Simulation summary

At the HSE12s level, the (010) facet of orthorhombic Sn2RuLa5 in No. 55 (18.7 Å thick layer) shows an E_vac − EF of 2.87 eV.

At the LAK level, hexagonal LiBC (lithium borocarbide) in No. 187 shows a calculated energy band gap of 0.00 eV.

At the TM level, a neutral phosphorus vacancy in rhombohedral La2PTe in No. 160 (28-site supercell) shows a DOS near EF (about ±0.4 eV) of 0.583 states/eV per atom.

According to r2SCAN, a magnesium-on-indium substitution in rock-salt indium(III) nitride (12.5% Mg-doped) has an a-axis lattice constant of 4.628 angstrom, an average nearest-neighbor distance at the 6-coordinate dopant site of 2.303 angstrom and a volumetric strain based on volume per atom of -2.186 %.

At the r2SCAN level, monoclinic In2Ru8Sc5Hf in No. 10 shows a mean atomic volume of 16.4 Å³/atom.

According to r2SCAN, a gallium-on-tin substitution in monoclinic Sn2Tl2S3 in No. 15 (substituted fraction x = 1/8) has an a-axis lattice constant of 14.57 angstrom, a b-axis lattice constant of 8.106 angstrom, a c of 7.107 angstrom and a volumetric strain based on volume per atom of -0.028 %.

According to r2SCANh, a neutral nitrogen vacancy (site 2 of 3) in orthorhombic CuBaK2N6O12 in No. 69 (44-site supercell) has a calculated max. energy gap near EF of 1.881 eV, a calculated energy gap between occupied and unoccupied states of 1.881 eV, a cell spin magnetic moment of 3 μB and a largest on-site spin moment of 0.625 μB.

At the HSEsol level, the (110) surface of Y3Ru2Zn in P4/mmm (9.6 Å film) shows an E_vac − EF of 3.61 eV.

At the r2SCAN+rVV10 level, neutral antisite molybdenum on the selenium sublattice (site 4 of 4) in orthorhombic Mo2TiWSe8 in No. 44 (24-site supercell) shows a mean radial shift ⟨Δr⟩ of the defect's first neighbours (negative if inward) of -0.190 angstrom and a maximum host-atom displacement Δr_max of 0.264 angstrom.

At the HSE06 level, the (010) facet of orthorhombic SnIn2TeO8 in No. 65 (7.0 Å thick layer) shows an electron affinity of 5.67 eV.

At the HSE06 level, the (100) facet of orthorhombic perovskite bismuth indate in No. 33 (8.9 Å thick layer) shows a calculated energy band gap of 3.54 eV.

At the r2SCAN level, the (110) surface of La3Pd2Au3 in Cmcm (7.7 Å film) shows a mean nearest-neighbour distance of 2.783 angstrom, an extent of the slab's atomic coordinates along the surface normal of 6.508 angstrom and a shortest interatomic contact of 2.593 angstrom.

At the PET-OMat-S (machine-learned potential) level, the (010) facet of monoclinic GaCuV2 in No. 11 (9.4 Å thick layer) shows a specific surface energy of 1.89 J m-2.

According to HSE06, a scandium-on-copper substitution in chalcopyrite copper gallium disulfide in No. 122 (substituted fraction x = 1/10) (remark: doubtful: the moment doesn't fit the electron count, so bands are partly filled on this k-mesh) has a calculated max. energy gap near EF of 1.967 eV, a calculated energy gap between occupied and unoccupied states of 0.000 eV, a cell spin magnetic moment of 1.75 μB and a largest on-site spin moment of 0.686 μB. As measured, undoped CuGaS2 (chalcopyrite, I-42d) has a band gap of 2.4 eV.

At the r2SCAN+SOC level, a neutral tellurium vacancy (site 5 of 7) in monoclinic Zr3HfSeTe7 in No. 6 (24-site supercell) shows a DOS near EF (about ±0.4 eV) of 0.409 states/eV per atom.

At the r2SCAN level, the (001) facet of orthorhombic ZnBaSe2 in No. 62 (15.2 Å thick layer) shows an electron affinity of 3.08 eV.

According to r2SCAN, tetragonal Rh2V3 in No. 139 has a mean atomic volume of 13.5 Å³/atom.

According to MS0, the (100) facet of tetragonal Ga3PtSr in No. 107 (13.1 Å thick layer) (remark: doubtful) has a DOS near EF (about ±0.2 eV) of 0.435 states/eV per atom.

At the r2SCAN level, a platinum-on-copper substitution in trigonal AlCuCo in No. 156 (25% Pt-doped) shows a DOS near EF (about ±0.4 eV) of 0.500 states/eV per atom, a spin polarization ratio near the Fermi energy of -31.55 %, a cell spin magnetic moment of 5.819 μB and a largest on-site spin moment of 1.553 μB.

At the r2SCAN+D3(BJ)-ATM level, the (010) facet of orthorhombic SrSiO3 (strontium metasilicate) in No. 33 (22.5 Å thick layer) shows an ionization energy of 5.67 eV.

According to rVV10, a molybdenum-on-hafnium substitution in CdI2-type hafnium diselenide (substituted fraction x = 1/9) (remark: doubtful: the moment doesn't fit the electron count, so bands are partly filled on this k-mesh) has a cell spin magnetic moment of 2.116 μB and a largest on-site spin moment of 1.517 μB.

At the PET-OMat-S (machine-learned potential) level, the (110) facet of cubic InPtMg in No. 216 (8.9 Å thick layer) shows a specific surface energy of 0.78 J m-2.

At the r2SCAN+SOC level, the (010) facet of orthorhombic Al2AuTi3 in No. 65 (11.7 Å thick layer) shows an E_vac − EF of 4.14 eV.

According to r2SCAN, orthorhombic Al4PtCoRu2 in No. 65 has an a-axis lattice constant of 5.958 angstrom, a b-axis lattice constant of 11.70 angstrom and a c of 3.006 angstrom.

At the SCAN+rVV10 level, K2TlBr3 in Immm shows a calculated lowest direct bandgap of 4.025 eV.

According to LDA, neutral antisite zinc on the titanium sublattice (site 2 of 2) in hexagonal InZnTi4O2 in No. 187 (32-site supercell) has a DOS near EF (about ±0.4 eV) of 0.633 states/eV per atom.

According to rev-vdW-DF2, the (100) facet of tetragonal Ga2Ni2Ca in No. 129 (8.2 Å thick layer) has a DOS near EF (about ±0.2 eV) of 0.578 states/eV per atom.

At the PBEsol level, tetragonal Mo2W2TiTa in No. 139 shows an E_f of -0.13 eV atom⁻¹.

At the r2SCAN+SOC level, a zinc-on-cadmium substitution in tetragonal CdY2Ge2 in No. 127 (substituted fraction x = 1/6) shows a substitution energy E_sub of 0.19 eV.

At the HSEsol level, a neutral Pd-on-Pt antisite in Ba4PtPd2 in I-42d (28-atom cell) shows a DOS near EF (about ±0.4 eV) of 0.462 states/eV per atom.

At the PET-OMAD-S (machine-learned potential) level, Sc2HfZn6 in P6/mmm shows a lowest Γ-point phonon frequency excluding acoustic modes (imaginary reported as negative) of 91.96 cm⁻¹.

According to r2SCAN+SOC, the (11-20) facet of rhombohedral AgAuPdLa in No. 160 (11.5 Å thick layer) (remark: doubtful: it includes the strain energy of another functional's geometry) has a specific surface energy of 1.05 J m-2.